Cu3Au-type PdCu3 / AM05 / volume per atom: 12.2 Å^3/atom [measured: volume = 12.56 Å³/atom (diffraction)]
BaMn2As2 (space group I4/mmm) / DFT (r2SCAN) / compressional wave velocity v_p: 4.02 km/s / transverse sound speed c_T: 2.28 km/s / θ_D: 262 K [measured: Debye temperature = 246 K (tetragonal ThCr2Si2-type, calorimetric, low-temperature heat capacity)]
gamma-Ag2WO4 (space group Fd-3m), on the r2SCAN structure / PBEsol-1/2 / theoretical minimum vertical gap between the valence and conduction bands: 3.75 eV [measured: band gap = 3.21 eV (powder, diffuse reflectance)]
A15 Zr3Au (space group Pm-3n) / vdW-DF3-opt2 / length of lattice vector a: 5.477 Å [measured: a = 5.482 Å (A15)]
TlPbI3 (space group Cmcm) / DFT (r2SCAN) / length of lattice vector a: 4.663 Å / c-axis length: 11.915 Å [measured: a = 4.622, b = 14.871, c = 11.814 Å (295 K, powder X-ray diffraction, on the paper's own axes)]
double perovskite Sr2CaWO6 (space group P21/c) / DFT (r2SCAN) / length of lattice vector a: 5.759 Å / cell parameter along the b axis: 5.876 Å / c-axis length: 10.026 Å / β angle: 125.22 deg [measured: a = 5.77, b = 5.854 Å (powder X-ray diffraction, on the paper's own axes)]
Heusler Ni2VSn (space group Fm-3m) / revPBE+D3 / length of lattice vector a: 5.947 Å [measured: a = 6.04 Å (L2_1)]
Li2B4O7 (space group I41cd) / AM05, Reuss's bound, as under hydrostatic pressure / bulk modulus B: 33 GPa